vdW-DF-cx predicts that Tl2SbF5 (space group Fmm2) has a volume per atom of 20.1 Å³ per atom. r2SCAN+rVV10 predicts that Sr2NbO4 (space group Cmce) has a volume per atom of 14.5 Å³ per atom. r2SCAN+rVV10 gives LiSnSe2 (space group I41/amd) a volume per atom of 21.9 Å³ per atom. r2SCAN gives scandium nickel borocarbide (space group I4/mmm) a volume per atom of 10.0 Å³ per atom. r2SCAN gives Li3Ir (space group P6/mmm) a volume per atom of 13.5 Å³ per atom. r2SCAN gives rocksalt tin monotelluride (NSP calculation) a volume per atom of 32.3 Å³ per atom. In experiments on SnTe (Fm-3m), the volume is 31.55 Å³/atom (diffraction). r2SCAN gives Rh4SnB2 (space group I4/mcm) a volume per atom of 13.8 Å³ per atom. PBEsol predicts that CaLaBe2Si2 (space group P-3m1) has a volume per atom of 19.1 Å³ per atom.